monoclinic copper germanium sulfide by r²SCAN with spin–orbit coupling -> E_g (r2SCAN+SOC) 0.42 eV [experimental value: band gap 1.59 eV (exciton photoluminescence)]
Ca3Cd(CO3)4 [R32] by r²SCAN with spin–orbit coupling -> E_g (r2SCAN+SOC) 3.97 eV
Li2BiSbSe4 [P2/m] by r²SCAN with spin–orbit coupling -> E_g (r2SCAN+SOC) 0.71 eV
Pb2Se4H2 [P1] by r²SCAN with spin–orbit coupling -> E_g (r2SCAN+SOC) 0.74 eV
In7Cl9 [Pa-3] by r²SCAN with spin–orbit coupling -> E_g (r2SCAN+SOC) 2.20 eV
MgCdS2 [P3m1] by r²SCAN with spin–orbit coupling -> E_g (r2SCAN+SOC) 2.23 eV
ruthenium diselenide [P2_1/m] by r²SCAN with spin–orbit coupling -> E_g (r2SCAN+SOC) 0.11 eV [experimental value: RuSe2 (Pa-3): optical gap 1.0 eV (298 K)]
4H-zinc selenide [P6_3mc] by r²SCAN with spin–orbit coupling -> E_g (r2SCAN+SOC) 1.77 eV [experimental value: ZnSe (sphalerite, F-43m): band gap 2.58 eV (at Γ)]